Na2PdC2 [P-3m1, #164] was studied in GGA-PBEsol, where its lowest optical phonon at the zone centre (negative if imaginary) equals 88.94 cm⁻¹.
Er2MnSi2 [C2/m] was studied in GGA-PBE, where its volume equals 19 Å³/atom.
Within DFT-LDA, 2H-SiC [P63mc] is found to have a volume of 10 Å³/atom. As measured, SiC (P63mc) has a volume of 10.34 Å³/atom (diffraction).
Within DFT-LDA, VWN2 [P-3m1, #164] is found to have an elastic constant C13 of 220.2 GPa, an elastic constant C33 of 908.0 GPa, an elastic constant C44 of 301.4 GPa, a Poisson's ratio (Hill average) of 0.240, a longitudinal speed of sound in a polycrystal of 7.828 km/s and a transverse speed of sound in a polycrystal of 4.580 km/s.